Li2PbGeS2Se2 (P2)
functional: PET-OMat-S (machine-learned potential)
formation energy: -0.78 eV/atom

As1 Ba2 Bi1 Hg1 (Cmc21, No. 36), (100) surface, 9.6 Å slab
functional: HSE06
electron affinity: 2.87 eV

L12 MnPt3 (Pm-3m, No. 221), Ni dopant on a Mn site (Ni_Mn), 1 out of 8
functional: r²SCAN
remark: doubtful
spin polarisation near the Fermi level: 0.72 %
net spin moment of the cell: 31.98 μB

Fe4 Hf3 Ta1 (P4/mmm, No. 123), (110) surface, 6.5 Å slab
functional: PBEsol
surface energy: 2.51 J/m2

MoPd5 (Cmmm)
functional: BLYP
density of states within about 0.4 eV of the Fermi level: 0.946 states/eV per atom

In1 Pt1 Zr1 (F-43m, No. 216)
functional: r²SCAN
remark: doubtful: the average over energy may be far from the value at the Fermi level itself, and can even change the other way
density of states within about 0.4 eV of the Fermi level: 1.217 states/eV per atom

Al2 In3 N1 P4 (Cm, No. 8), neutral vacancy on the P sublattice (V_P) (next to 2 Al and 2 In), 30-atom supercell, elemental reference states
functional: PET-OMat-S (machine-learned potential)
formation energy: 2.44 eV

Cu1 Mg1 Pt2 Ti2 Zn2 (P-4m2, No. 115)
functional: optB88-vdW
density of states within about 0.4 eV of the Fermi level: 0.571 states/eV per atom

InGa7Te3Se5 (P3m1)
functional: r2SCAN+D3(BJ)
lattice constant a: 3.910 Å
lattice constant c: 33.09 Å

RhFeNi2O6 (R3), Ru substituting for Rh, 1 in 4
functional: PBEsol
net spin moment of the cell: 11.06 μB
largest spin moment on one atom: 1.442 μB

C6 Ti5 Zr1 (P4/mmm, No. 123), neutral vacancy on the Ti sublattice (V_Ti) (site 2 of 3), 48-atom supercell, elemental reference states
functional: r²SCAN
formation energy: 9.27 eV

F5 O1 Ti1 Tl3 (P1, No. 1), Zr dopant on a Ti site (Zr_Ti), 1 out of 4
functional: HSE06
lattice constant a: 6.151 Å
lattice constant b: 6.361 Å
lattice constant c: 6.693 Å
mean distance from the doped site to its 6 nearest neighbours: 2.042 Å
change in volume per atom: 2.188 %

Mo2 Ta1 W2 (R-3m, No. 166), (0001) surface, 13.7 Å slab
functional: PET-OMat-S (machine-learned potential)
surface energy: 2.99 J/m2

Cd1 Hg2 Se5 Zn2 (R3m, No. 160), (11-20) surface, 4.2 Å slab
functional: PBEsol
calculated band gap: 1.67 eV

SrPb2O2Cl2 (C2/m), sheet, 1 layer
functional: r²SCAN
remark: doubtful: it includes the strain energy of another functional's geometry
formation energy: -1.89 eV/atom

N1 O2 Ti6 (P-31m, No. 162)
functional: r2SCAN-L
density of states within about 0.2 eV of the Fermi level: 0.674 states/eV per atom

delafossite copper gallium oxide (R-3m, No. 166)
functional: M06
calculated widest gap near the Fermi level: 3.363 eV
calculated gap between filled and empty levels: 3.363 eV
experiment: band gap = 2.55 eV (powder, optical absorption)

Hf2ZrS4Se2 (C2), sheet, 2 layers
functional: HSE06+D3
mean distance to the nearest neighbour: 2.562 Å
height between the outermost atoms: 9.430 Å
mean spacing of the layers: 6.220 Å

Pd4Te (P-421c)
functional: r²SCAN
formation energy: -0.20 eV/atom

AlBAs2 (R3m), (11-20) surface, 3.7 Å film
functional: r2SCAN+D3(BJ)
ionization potential: 5.64 eV

Na2LiCa6N3Te3 (C2/m)
functional: HSE06
energy of mixing from LiCa2NTe and NaCa2NTe in the P4/mmm structure: 1.479 meV/atom

SnGeSi3 (C2/m), neutral Sn vacancy, 30-atom cell
functional: PBEsol
mean outward shift of the defect site's first shell of neighbours: -0.745 Å
largest shift of a host atom: 2.294 Å

Al3 Co4 Ta1 (I4/mmm, No. 139), Ga dopant on an Al site (Ga_Al) (site 2 of 2), 1 out of 12
functional: HSE06
remark: doubtful: it includes the strain energy of another functional's geometry
substitution energy: 0.59 eV

Al2 Ga1 In2 Sb5 (I-4m2, No. 119), (100) surface, 8.9 Å slab
functional: r²SCAN
ionization potential: 4.84 eV

orthorhombic La2CoO4 (Cmce), S substituting for O (6-fold site), 1 in 16
functional: r²SCAN
largest spin moment on one atom: 2.493 μB

Hf1 N3 Y2 (I4/mmm, No. 139), neutral antisite Hf on the Y sublattice (Hf_Y), 30-atom supercell, elemental reference states
functional: MS-PBEl
remark: doubtful: it includes the strain energy of another functional's geometry
formation energy: 0.04 eV

Co1 In1 (P6/mmm, No. 191), Mg dopant on an In site (Mg_In) (site 2 of 2), 1 out of 18
functional: MACE-MPA-0 (machine-learned potential)
substitution energy: 0.13 eV

B1 americium phosphide, (110) surface, 6.0 Å slab
functional: PBEsol+D4
work function: 3.30 eV

beta-magnesium orthosilicate, Mo dopant on a Mg site (Mo_Mg) (site 2 of 3), 1 out of 16
functional: DD-r2SCANH
remark: doubtful: differences from other cells or methods may come from unequal k-meshes, smearings or other settings
largest spin moment on one atom: 1.284 μB

Ca6 S5 (C2/m, No. 12), neutral vacancy on the S sublattice (V_S) (site 3 of 3), 33 atoms/cell
functional: HSE06
calculated widest gap near the Fermi level: 1.944 eV
calculated gap between filled and empty levels: 0.697 eV

Al4 In1 P5 (I-4m2, No. 119), neutral vacancy on the P sublattice (V_P) (site 2 of 3), 50-atom supercell, elemental reference states
functional: PBEsol
formation energy: 4.17 eV

Pd1 Pt7 (Fm-3m, No. 225), Au dopant on a Pt site (Au_Pt) (next to 12 Pt), 1 out of 28
functional: PBEsol
substitution energy: 0.40 eV